DFT results

trigonal In4AlBN6 (space group P3m1), at 4 GPa by DFT-PBEsol -> volume 12.8 Å³ per atom
SnRuAs2 (space group R3m) by TPSS -> volume 24.4 Å³ per atom
orthorhombic Ti3NbSi2Ge2 (space group Pmmm), at 4 GPa by DFT-PBEsol -> volume 14.8 Å³ per atom
monoclinic ordered Y3In0.5Ga0.5N4 (space group C2/m), -1.6% uniaxial strain along [010] by DFT (LDA) -> volume 13.1 Å³ per atom
orthorhombic RbPbI2Br (space group Pmmm), at 8 GPa by PBE+D3(BJ) -> volume 33.3 Å³ per atom
monoclinic BeCd2ZnSe4 (space group Pm) by DFT-PBE -> volume 24.7 Å³ per atom
rhombohedral barium titanate (space group R3m), -0.8% biaxial strain in the (0001) plane by PET-MAD-S 1.6 (machine-learned potential) -> volume 12.9 Å³ per atom [experiment: unstrained BaTiO3 (R3m): volume 12.85 Å³/atom (diffraction)]
orthorhombic ordered Ga0.75Al0.25As (space group Pmm2), +3% uniaxial strain along [100] by GFN1-xTB (tight binding) -> volume 23.7 Å³ per atom
cubic perovskite SrNbO3 (space group Pm-3m), -1% uniaxial strain along [110] by DFT-PBE -> volume 13.4 Å³ per atom [experiment: unstrained SrNbO3 (Pnma): volume 13.07 Å³/atom (diffraction)]
monoclinic Co2Ni (space group Cm), +1% uniaxial strain along [001] by DFT-r2SCAN -> volume 10.7 Å³ per atom
B2 MgAu (space group Pm-3m), at 15 GPa by EAM (force field) -> volume 17.0 Å³ per atom [experiment: MgAu (Pm-3m) at ambient pressure: volume 17.31 Å³/atom (diffraction)]
orthorhombic ordered Ge0.8Si0.2 (space group Imma), -2.25% biaxial strain in the (010) plane by DFT-PBEsol -> volume 21.6 Å³ per atom
Ga2PAs (space group P3m1), -2% biaxial strain in the (10-10) plane by DFT-PBEsol -> volume 20.7 Å³ per atom
orthorhombic ordered SnS0.5Se0.25Te0.25 (space group Pmmm) by DFT-r2SCAN -> volume 27.3 Å³ per atom
orthorhombic MgZn2O3 (space group Imm2), +1.6% biaxial strain in the (001) plane by PET-OMAD-S (machine-learned potential) -> volume 11.9 Å³ per atom
tetragonal ZnPbAl (space group P4mm) by DFT-PBE -> volume 23.2 Å³ per atom